Simulation summary

Compound, Space group, Case, Method, Remark, Mean atomic volume [Å3/atom], experimental value
tetragonal Ti₃Cu₂, #139, -, BLYP, -, 15.6, -
orthorhombic VAuAl, #63, -, MACE-MPA-0 (machine-learned potential), -, 15.2, -
tetragonal CuHf₂Sb₃, #115, -, r2SCAN-L, -, 21.8, volume = 22.03 Å³/atom (diffraction)
Al2In2PAsSb2, Cm, -, MACE-MPA-0 (machine-learned potential), -, 28.5, -
cubic TiCu₂Zn, #225, -, PET-OMAD-S (machine-learned potential), -, 12.9, -
orthorhombic Mg₃TaN₃, #63, under biaxial strain of +1% in the (100) plane, r²SCAN, -, 13.2, -
monoclinic Hf₃FeCo₂Pt₆, #12, -, PBEsol, doubtful: it relaxed to a cell whose proportions differ from the given one's by over 8%, 14.8, -
tetragonal CaPd₂PSi, #107, -, PBEsol, -, 16.6, -
rhombohedral CuCNTe, #160, -, vdW-DF-cx, -, 23.8, -
cubic Rh₃Ir, #221, uniaxially strained by -1.5% along [001], PET-OMat-S (machine-learned potential), -, 14.1, -
hexagonal MoTaAlC, #186, -, BEEF-vdW, -, 13.9, -
orthorhombic ZnPt₂In, #25, -, SevenNet-0 (machine-learned potential), -, 16.6, -
tetragonal ordered GaAs₀.₅Sb₀.₅, #122, -, LDA, -, 24.9, -
trigonal HfSeS, #156, superlattice period 1 + 1, r2SCAN+D3(BJ), -, 23.6, -
orthorhombic CuSn₃O₄, #25, -, LDA, -, 16.4, -
tetragonal KMg₄Sb₃, #123, -, HSE06, -, 30.7, -
YOs2GeAs, I4mm, -, MACE-MPA-0 (machine-learned potential), -, 17.9, -
hexagonal RbScO₂, #194, uniaxially strained by +2% along [11̄00], PBEsol, -, 14.5, unstrained RbScO2 (P63/mmc): volume = 14.63 Å³/atom (diffraction)
CrB-type ScGa, -, -, r²SCAN, doubtful: two programs disagree under PBEsol, 19.9, volume = 19.98 Å³/atom (diffraction)
YNi4Ge, Cmmm, -, MACE-MPA-0 (machine-learned potential), -, 14.1, -
tetragonal platinous sulfide, #131, at p = 3 GPa, LDA, -, 17.5, PtS (P42/mmc) at ambient pressure: volume = 18.36 Å³/atom (diffraction)
CaScTaPt2, I-4m2, -, WC, -, 21.3, -
tetragonal Co₂HfSi₂, #139, under biaxial strain of +1.5% in the (100) plane, r2SCAN+rVV10, -, 13.2, -
cubic Cu₂In, #227, -, r²SCAN, -, 14.6, -